HSE06 run on Cs2SnSb2S6 [P-3] finished: theoretical minimum vertical gap between the valence and conduction bands = 2.09 eV, theoretical E_g^SOC = 1.90 eV
HSE06 run on HgV2O6 [Pbcn] finished: theoretical minimum vertical gap between the valence and conduction bands = 3.45 eV
HSE06 run on HgCdAsCl [Pmma] finished: theoretical minimum vertical gap between the valence and conduction bands = 2.05 eV, theoretical E_g^SOC = 2.01 eV
r2SCAN+rVV10 run on NaAlSe2 [I-42d] finished: theoretical minimum vertical gap between the valence and conduction bands = 3.31 eV
HSE06 run on double perovskite Sr2CaTeO6 finished: theoretical minimum vertical gap between the valence and conduction bands = 5.57 eV, theoretical E_g^SOC = 5.48 eV [experimental value: band gap 3.75 eV (monoclinic double perovskite, ceramic, UV-vis diffuse reflectance)]
HSE06 run on NiSi3P4 [I-42m] finished: theoretical minimum vertical gap between the valence and conduction bands = 1.00 eV
HSE06 run on Bi4Te5S [Cm] finished: theoretical minimum vertical gap between the valence and conduction bands = 0.91 eV, theoretical E_g^SOC = 0.00 eV
HSE06 run on BiAsSe3 [Pnma] finished: theoretical minimum vertical gap between the valence and conduction bands = 0.96 eV, theoretical E_g^SOC = 0.77 eV
HSE06 run on BeGeN2 [Pna21] finished: theoretical minimum vertical gap between the valence and conduction bands = 5.03 eV [experimental value: BeGeN2 (Pmc21): band gap 4.9 eV (powder, diffuse reflectance)]
HSE06 run on BiAsTe3 [Pnma] finished: theoretical minimum vertical gap between the valence and conduction bands = 1.13 eV, theoretical E_g^SOC = 0.45 eV
HSE06 run on Cd3Ga2Te6 [C2] finished: theoretical minimum vertical gap between the valence and conduction bands = 1.50 eV, theoretical E_g^SOC = 1.22 eV
HSE06 run on Rh3TlSnS2 [R-3m] finished: theoretical minimum vertical gap between the valence and conduction bands = 0.39 eV
HSE06 run on ordered Sr0.5Ca0.5O2 [C2/m] finished: theoretical minimum vertical gap between the valence and conduction bands = 4.87 eV
HSE06 run on SrTiV2O8 [C2/m] finished: theoretical minimum vertical gap between the valence and conduction bands = 3.90 eV, theoretical E_g^SOC = 3.82 eV
HSE06 run on ilmenite-type NaNbO3 finished: theoretical minimum vertical gap between the valence and conduction bands = 5.77 eV, density = 4.22 g/cm3, energy above the convex hull of competing phases = -61 meV per atom [experimental value: NaNbO3 (Pbcm): smallest direct gap 4.45 eV (295 K, spectroscopic ellipsometry); NaNbO3 (lueshite, Pbcm): density 4.44 g/cm³]
HSE06 run on Cu2ZnSiO4 [Pc] finished: theoretical minimum vertical gap between the valence and conduction bands = 2.03 eV
r2SCAN+U+rVV10 run on Cu2VO3(PO4) [Cm] finished: theoretical minimum vertical gap between the valence and conduction bands = 1.91 eV
HSE06 run on Li2SrSiS4 [I-42m] finished: theoretical minimum vertical gap between the valence and conduction bands = 3.77 eV, theoretical E_g^SOC = 3.77 eV, density = 2.62 g/cm3, energy above the convex hull of competing phases = -22 meV per atom [experimental value: band gap 3.94 eV (powder, 295 K, diffuse reflectance), density 2.661 g/cm³ (tetragonal, X-ray density)]
PBE0 run on MgSc2O4 [Fd-3m] finished: theoretical minimum vertical gap between the valence and conduction bands = 6.50 eV, density = 3.54 g/cm3, energy above the convex hull of competing phases = 39 meV per atom
HSE06 run on Ag2CuSbSe4 [I-4] finished: theoretical minimum vertical gap between the valence and conduction bands = 0.29 eV
HSE06 run on KGe2N3 [Cmc21] finished: theoretical minimum vertical gap between the valence and conduction bands = 3.25 eV, theoretical E_g^SOC = 3.25 eV
HSE06 run on pyrochlore La2Hf2O7 finished: theoretical minimum vertical gap between the valence and conduction bands = 5.95 eV, theoretical E_g^SOC = 5.87 eV, density = 7.95 g/cm3, energy above the convex hull of competing phases = -66 meV per atom [experimental value: density 7.84 g/cm³ (pyrochlore); La2Hf2O7 (Fd-3m): band gap 5.6 eV (film, photoconductivity)]
HSE06 run on Sr2SbCl [R-3m] finished: theoretical minimum vertical gap between the valence and conduction bands = 1.62 eV, theoretical E_g^SOC = 1.43 eV, density = 3.91 g/cm3, energy above the convex hull of competing phases = 95 meV per atom
HSEsol run on MgCd2O3 [P-3m1] finished: theoretical minimum vertical gap between the valence and conduction bands = 2.15 eV, theoretical E_g^SOC = 2.11 eV, density = 7.17 g/cm3, energy above the convex hull of competing phases = 50 meV per atom